According to r²SCAN, Nb2Mo4IrAl (space group Pm) has a formation energy of -0.24 eV/atom.
At the r²SCAN level, Sn3Ge3Se2S2Te2 (space group Cm) shows a formation energy of -0.23 eV/atom.
According to PET-MAD-S 1.6 (machine-learned potential), CsAlF4 (space group P4/mmm) has a formation energy of -3.66 eV/atom.
At the TM level, LaAlSeS (space group Pm) shows a formation energy of -1.48 eV/atom.
At the HSE06 level, MgScGa (space group P6_3/mmc) shows a formation energy of -0.48 eV/atom.
At the LDA level, ScAlGa (space group I4/mmm) shows a formation energy of -0.60 eV/atom.
At the LDA level, NiNbP2 (space group P6_3/mmc) shows a formation energy of -0.85 eV/atom.
According to r²SCAN, YPd2Ag4 (space group I4/mmm) has a formation energy of -0.24 eV/atom.
According to HSE06, BaSrTa4O12 (space group P2/m) has a formation energy of -3.11 eV/atom.
At the PBEsol level, Rb2PdF6 (space group P-3m1) shows a formation energy of -2.13 eV/atom.
At the HSE06 level, Ti3RePt2 (space group P4/mmm) shows a formation energy of -0.87 eV/atom.
At the r²SCAN level, W3Ge2Si4 (space group C222) shows a formation energy of -0.06 eV/atom.
At the HSE06 level, BiInSe2 (space group R3m) shows a formation energy of -0.37 eV/atom.
At the BEEF-vdW level, HgHfPd (space group P4/nmm) shows a formation energy of -0.30 eV/atom.
According to PBEsol, Cd2CuZnO4 (space group P-42m) has a formation energy of -0.91 eV/atom.
At the r²SCAN level, BeGaAlSe4 (space group I-4) shows a formation energy of -0.89 eV/atom.
According to AM05, AuSn2Sb (space group R-3m) has a formation energy of -0.09 eV/atom.
At the MS0 level, ZrPtGa (space group P6_3/mmc) shows a formation energy of -1.05 eV/atom.
According to PET-MAD-S 1.6+D3(BJ) (machine-learned potential), MgCdTe2 (space group Cm) has a formation energy of -0.81 eV/atom.
According to HSE06, NbVN2 (space group Pmm2) (superlattice with 1/1 periodicity) has a formation energy of -1.23 eV/atom.
According to HSE06, Ba4AsSe2Cl (space group P2/m) has a formation energy of -2.07 eV/atom.
According to r²SCAN, MgPd2Cu (space group P4/mmm) has a formation energy of -0.48 eV/atom.
According to MS2, MoFe2Al (space group Fm-3m) (remark: not the ground state) has a formation energy of -0.18 eV/atom.
At the HSE06 level, YPt2Au3 (space group Imm2) shows a formation energy of -0.68 eV/atom.
According to optB88-vdW, La2ZnCd (space group Pmm2) (remark: doubtful: it includes the strain energy of another functional's geometry) has a formation energy of -0.32 eV/atom.
According to PET-OMat-S (machine-learned potential), Nb4CN (space group C2/m) has a formation energy of -0.67 eV/atom.
According to SCAN+rVV10, K2WO2F4 (space group C2/m) has a formation energy of -2.75 eV/atom.
At the WC level, MgTi2Mo (space group P4/mmm) shows a formation energy of -0.02 eV/atom.
At the r²SCAN level, SrCa2Zn2 (space group Cmmm) shows a formation energy of -0.19 eV/atom.
According to PBEsol, ZrTiGe2Sb2 (space group P4mm) has a formation energy of -0.59 eV/atom.
According to PET-MAD-S 1.6 (machine-learned potential), Pb3Ge2S3Se2 (space group R3m) has a formation energy of -0.46 eV/atom.
According to PBEsol, TiRu (space group Pnma) has a formation energy of -0.41 eV/atom. Experimentally, TiRu (Pm-3m) has a formation enthalpy of -154 kJ/mol (calorimetry).